Computed values

## Sn4Se5S3 (space group Cm)
DFT (r2SCAN) results
lattice constant a: 13.13 Å
lattice constant b: 7.532 Å
lattice constant c: 7.697 Å

## MgO (space group Fm-3m)
PBE+D3(BJ) results
computed band gap: 4.43 eV
measured: band gap 7.6 eV

## CdZn3O4 (space group P3m1), (11-20) surface, 6.6 Å film
DFT-PBEsol results
surface energy: 0.86 J/m2

## CsKSnCl6 (space group F-43m)
HSE06@PBE results
computed smallest direct gap: 3.836 eV

## LaYCu2Sb4 (space group P4mm)
DFT-PBEsol results
lattice constant a: 4.296 Å
lattice constant c: 9.951 Å

## L11 CuNi (space group R-3m, #166), (10-10) facet, 5.1 Å film
MEAM (force field) results
surface energy: 1.59 J/m2

## zinc-blende CdSe (space group F-43m)
DFT-PBEsol results
volume: 28.0 Å³/atom
measured: CdSe (P63mc): volume 28.05 Å³/atom (diffraction)

## NiSi, (001) film, about 11 Å thick, with Ti for the outermost Ni
DFT-PBEsol results
work function: 3.89 eV